DFT results

formula  symmetry  case  theory  mean atomic volume [A^3/atom]  experiment
monoclinic GaAlO3  C2/m  -  r2SCANh  10  -
TiMoN2  P-6m2  -  r²SCAN  10  -
Ag₂Cu₂TiS₄  I-42m  treated as non-magnetic  r2SCAN+rVV10  20  -
FeSb₄  C2/m  -  PBEsol  24  -
GaS₂  P-1  -  HSE06  27  -
Ba₂ErV₃O₁₁  P2₁/c  -  r2SCAN+U  15  -
Ti3Sn2O10  P1  -  r²SCAN  11  -
Sc₂MgO  R-3m  -  r2SCAN+rVV10  17  -
CaPd₂Ga  P6₃/mmc  -  r²SCAN  19  -
TiW  Cmmm  -  r²SCAN  16  -
TiV₂  I4/mmm  -  PBEsol  14  -
BaZn₂O₃  Immm  -  r2SCAN+rVV10  13  -
CaGa₂Ge₂O₈  P-1  -  r2SCAN+rVV10  14  -
CuGeAsTe  Pmn2₁  -  HSE06  24  -
beta-Zn₂P₂O₇  -  -  r²SCAN  11  Zn2P2O7 (C2/c): volume = 11.02 Å³/atom (350 K, diffraction)
Zr₂Se₃  C2/m  -  r2SCAN+rVV10  23  -
Cd₂AsI  I-42d  -  r2SCAN+rVV10  33  -
Th2Ge3Sb  Cmmm  -  r²SCAN  25  -
NaSn₄Te₅  Immm  -  r2SCAN+rVV10  31  -
NbNiSi2  Pnma  -  r²SCAN  14  -
Al5P3Se3  Cm  -  HSE06  22  -
NiIrB  P21/m  -  r²SCAN  11  -
Al₂GeO₅  Cmcm  -  r²SCAN  10  -
NbNi₄Ag  F-43m  -  r²SCAN  12  -